DFT results

monoclinic In4N3P (Cm), +1.6% biaxial strain in the (001) plane by N12 => V/N 17.8 A^3/atom
tetragonal intermetallic CoAg6Al (P4/mmm), +0.75% biaxial strain in the (001) plane by EAM (force field) => V/N 16.3 A^3/atom
tetragonal GeBr4 (I-42m) by rVV10 => V/N 33.2 A^3/atom [experimental value: GeBr4 (P21/c): volume 34.68 Å³/atom (93 K, diffraction)]
trigonal ordered HfS0.2Se1.8 (P3m1) by r2SCAN+D3(BJ) => V/N 24.9 A^3/atom
trigonal cadmium mercury zinc telluride (Cd4HgZnTe6) (P3m1), +1% uniaxial strain along [0001] by HSE06 => V/N 34.4 A^3/atom
tetragonal intermetallic WCoNi2 (I4/mmm) by PBEsol => V/N 11.4 A^3/atom
rhombohedral intermetallic Ni2CuIn4 (R-3m) by PBEsol => V/N 18.4 A^3/atom
tetragonal intermetallic Mn2Ir4TlAl (P4/mmm) by PET-OMat-S (machine-learned potential) (remark: not the ground state) => V/N 14.9 A^3/atom
B2 TaRu (Pm-3m) by PET-OMAD-S (machine-learned potential) => V/N 15.5 A^3/atom [experimental value: volume 16.19 Å³/atom (diffraction)]
α-Sn2P2O7 by r²SCAN => V/N 15.3 A^3/atom [experimental value: Sn2P2O7 (P-1): volume 15.19 Å³/atom (293 K, diffraction)]
rhombohedral intermetallic CuAl (R-3m) by EAM (force field) => V/N 13.0 A^3/atom [experimental value: CuAl (C2/m): volume 14.03 Å³/atom (diffraction)]
tetragonal ordered Si0.5Ge0.5S2 (I-4) by HSE06 => V/N 23.5 A^3/atom
monoclinic intermetallic Na6CdSn2 (C2/m), -3% biaxial strain in the (100) plane by PBEsol => V/N 27.3 A^3/atom
orthorhombic intermetallic NiCu5 (Cmmm), at 5 GPa by vdW-DF2 => V/N 12.4 A^3/atom
monoclinic calcium silver bismuth sulfide (Ca2AgBiS4) (P2/m) by AM05 => V/N 22.5 A^3/atom
tetragonal lanthanum nickel aluminum germanide (La2NiAl4Ge2) (I4/mmm), +2.4% biaxial strain in the (100) plane by PET-OMat-S (machine-learned potential) => V/N 21.2 A^3/atom
NbCl4 (C2/m) by rev-vdW-DF2 => V/N 24.1 A^3/atom [experimental value: volume 24.57 Å³/atom (diffraction)]
HfNbSeTe3 (Pm) by r2SCAN+rVV10 => V/N 27.4 A^3/atom
triclinic C23H25NO4 (P-1), at 2 GPa by LDA => V/N 7.8 A^3/atom [experimental value: C23H25NO4 (P-1) at ambient pressure: volume 9.66 Å³/atom (173 K, diffraction)]
trigonal intermetallic Fe2In3 (P-3m1) by r²SCAN => V/N 19.2 A^3/atom
SrCaTiO4 (Cmcm) by rigid-ion Morse (force field) => V/N 13.1 A^3/atom
Ruddlesden–Popper Nb2SrLi2O7 (I4/mmm), -0.5% biaxial strain in the (001) plane by HSE06 => V/N 11.7 A^3/atom [experimental value: unstrained Nb2SrLi2O7 (I4/mmm): volume 11.76 Å³/atom (diffraction)]
monoclinic intermetallic CoNi2Ag3Al6 (Pm) by SevenNet-0 (machine-learned potential) (remark: doubtful: it relaxed to a cell whose proportions differ from the given one's by over 8%) => V/N 14.5 A^3/atom
orthorhombic intermetallic Au2Cu3NiIn2 (Amm2) by r²SCAN => V/N 15.3 A^3/atom